Computed values

Within DFT-r2SCAN, alpha-Hg2MoO4 is found to have a cell volume per atom of 16.4 A^3/atom. orthorhombic F2GaH2N in C2221 was studied in HSE06+D3, where its cell volume per atom equals 8.2 A^3/atom. Within r2SCAN+D4, triclinic AuBiO3 in P-1 is found to have a cell volume per atom of 15.1 A^3/atom. As measured, ScAuSi (P-6m2) has a volume of 17.42 Å³/atom (diffraction). ScAuSi in P63mc was studied in DFT-r2SCAN, where its cell volume per atom equals 17.8 A^3/atom. Experimentally, KO6Os2 (Fd-3m) has a volume of 14.25 Å³/atom (diffraction). Within DFT-r2SCAN, triclinic KO6Os2 in P-1 is found to have a cell volume per atom of 12.4 A^3/atom. In the lab, BaO5Ti2 (C2) shows a volume of 12.70 Å³/atom (293 K, diffraction). orthorhombic BaO5Ti2 in Cmmm was studied in DFT-r2SCAN, where its cell volume per atom equals 12.0 A^3/atom. In experiments on TaO(PO4) (P21/c), the volume is 14.08 Å³/atom (diffraction). TaO(PO4) in Ama2 was studied in DFT-r2SCAN, where its cell volume per atom equals 11.8 A^3/atom. When AgLi2Sb (F-43m) is measured, the volume is 17.83 Å³/atom (diffraction). Within r2SCAN+rVV10, cubic AgLi2Sb in F-43m is found to have a cell volume per atom of 17.8 A^3/atom. Within optB86b-vdW, Sn2Sb2Te5 in P-3m1 is found to have a cell volume per atom of 32.4 A^3/atom. Within DFT-r2SCAN, RbNa2AlH6 in R3m is found to have a cell volume per atom of 12.9 A^3/atom. NaCaCd2 in Fm-3m was studied in DFT-PBE, where its cell volume per atom equals 27.7 A^3/atom. Experiment gives CaO3Si (P-1) a volume of 13.36 Å³/atom (diffraction). Within DFT-HSE06, wollastonite (CaO3Si) in P-1 is found to have a cell volume per atom of 13.3 A^3/atom. Within rev-vdW-DF2, monoclinic F2I4Ir in C2/m (non-spin-polarized) is found to have a cell volume per atom of 26.6 A^3/atom. Within DFT-r2SCAN, alpha-BaHfO8P2 is found to have a cell volume per atom of 14.9 A^3/atom. Within DFT-r2SCAN, cubic Ag4Hf3S8 in P4332 is found to have a cell volume per atom of 21.3 A^3/atom. monoclinic Ca2H3O6Sb in Cm was studied in DFT-r2SCAN, where its cell volume per atom equals 11.7 A^3/atom. orthorhombic BrCNb in Pmmn was studied in r2SCAN+D4, where its cell volume per atom equals 20.6 A^3/atom. orthorhombic CuNi3O4 in Cmmm was studied in DFT-r2SCAN, where its cell volume per atom equals 9.2 A^3/atom. Within r2SCAN+D4, orthorhombic AlClI2 in Cmc21 is found to have a cell volume per atom of 40.2 A^3/atom. Within r2SCAN+rVV10, tetragonal HgS2Zn in I-42d is found to have a cell volume per atom of 22.2 A^3/atom. NbPd2 in Immm was studied in DFT-r2SCAN, where its cell volume per atom equals 15.6 A^3/atom. Within DFT-r2SCAN, triclinic Ag3HgO4V in P1 is found to have a cell volume per atom of 15.4 A^3/atom. In experiments on Ag2HgI4 (I-4), the volume is 36.01 Å³/atom (diffraction). Within r2SCAN+rVV10, Ag2HgI4 in I-42m is found to have a cell volume per atom of 36.5 A^3/atom. CdZnS2 in P-4m2 was studied in DFT-r2SCAN, where its cell volume per atom equals 22.3 A^3/atom. hexagonal NaPd2 in P63/mmc was studied in DFT-r2SCAN, where its cell volume per atom equals 17.8 A^3/atom. In experiments on BaAl2O4 (P6322), the volume is 14.82 Å³/atom (diffraction). Within DFT-r2SCAN, BaAl2O4 in P6322 is found to have a cell volume per atom of 14.9 A^3/atom. Experiment gives Ag2Sr (Imma) a volume of 25.57 Å³/atom (diffraction). Within r2SCAN+rVV10, orthorhombic Ag2Sr in Imma is found to have a cell volume per atom of 24.9 A^3/atom. Within DFT-r2SCAN, tetragonal Ba7NaPt in I4mm is found to have a cell volume per atom of 57.6 A^3/atom. Within DFT-r2SCAN, tetragonal InLaSb2 in I41/amd is found to have a cell volume per atom of 31.7 A^3/atom. Within DFT-r2SCAN, tetragonal PdPt2Ta in I4/mmm is found to have a cell volume per atom of 15.4 A^3/atom. Within r2SCAN+rVV10, SrCdSbP in P4/nmm is found to have a cell volume per atom of 26.0 A^3/atom. In experiments on BeF4Pb (Pnma), the volume is 12.91 Å³/atom (diffraction). Within r2SCAN+rVV10, tetragonal BeF4Pb in I-42m is found to have a cell volume per atom of 13.7 A^3/atom.